Simulation summary

Calculations on YBiMg2O6 (R3) with r2SCAN yield a frequency of the most intense IR-active phonon of 449 1/cm, an integrated molar absorption coefficient of the strongest IR band of 1951 km/mol, a total integrated IR intensity of 7191 km/mol and a highest polar LO phonon frequency of 652 1/cm.
With r2SCAN + SOC, we obtain for CB electrons in Ga2Ge2O7 (P21/c) a S (300 K, doping 1e+18 cm⁻³) of -345 μV/K, a S (300 K, doping 1e+19 cm⁻³) of -161 μV/K and a S (300 K, doping 1e+20 cm⁻³) of -45 μV/K.
Calculations on 6H hexagonal perovskite Ba3SrTa2O9 with r2SCAN yield a frequency of the most intense IR-active phonon of 647 1/cm, an integrated molar absorption coefficient of the strongest IR band of 3824 km/mol, a total integrated IR intensity of 12104 km/mol and a highest polar LO phonon frequency of 799 1/cm.
With HSE06 + SOC, we obtain for CB electrons in bismuth tin telluride Bi2Sn2Te5 (P-3m1) a S (900 K, doping 1e+18 cm⁻³) of 90 μV/K, a S (900 K, doping 1e+19 cm⁻³) of 81 μV/K and a S (900 K, doping 1e+20 cm⁻³) of -12 μV/K.
With r2SCAN, we obtain for melilite-type barium magnesium disilicate a Fröhlich polaron constant α of conduction electrons of 2.70, a polaronic binding energy of a conduction electron of 146 meV, a conduction-band polaron mass of 0.84 m₀, an αh of 13.0 and an average LO phonon energy of 52 meV.
With r2SCAN+U, we obtain for the strontium yttrium iron oxide Sr2YFeO5 (Cmc21) (temp. 600 K) a median MFP of heat-carrying phonons of 7.8 nm, a thermal-conductivity-weighted median phonon group velocity of 2.6 km/s and a median τph (heat carriers) of 2.8 ps.
With r2SCAN + SOC, we obtain for electrons in SrHCl (P4/nmm) a largest ratio of power factor to scattering time at 300 K of 3.2 ×10¹⁰ W/(m K² s), a largest ratio of power factor to scattering time at 600 K of 8.9 ×10¹⁰ W/(m K² s) and a largest ratio of power factor to scattering time at 900 K of 16 ×10¹⁰ W/(m K² s).
With r2SCAN+rVV10, we obtain for the cesium silver titanium sulfide Cs2Ag2TiS4 (P42/mcm) a first-neighbor distance r(Ti–S) of 2.29 Å, a first-neighbor distance r(Ag–S) of 2.55 Å and a first-neighbor distance r(Cs–S) of 3.57 Å.
With r2SCAN, we obtain for the dysprosium copper tungsten oxide DyCuW2O8 (P-1) an average LO phonon energy of 48 meV.
With r2SCAN, we obtain for ZnCr5S8 (I-4m2) a Zn-projected mean phonon frequency of 147 1/cm, a Cr-projected mean phonon frequency of 225 1/cm and a S-projected mean phonon frequency of 272 1/cm.
Calculations on BaZn5 intermetallic (Cmcm) with r2SCAN yield a vibrational Helmholtz energy A_vib at 50 K of 22 meV/atom, a vibrational Helmholtz energy A_vib at 100 K of 16 meV/atom, a vibrational Helmholtz energy A_vib at 200 K of -9 meV/atom, a vibrational Helmholtz energy A_vib at 298 K of -46 meV/atom, a vibrational Helmholtz energy A_vib at 600 K of -203 meV/atom and a vibrational Helmholtz energy A_vib at 1000 K of -470 meV/atom.
Experimentally, Mn2(PO4)F (C2/c) has a volume of 11.56 Å³/atom (diffraction). With r2SCAN+U, we obtain for triplite manganese(II) phosphate fluoride a volume of 12.0 Å3/atom.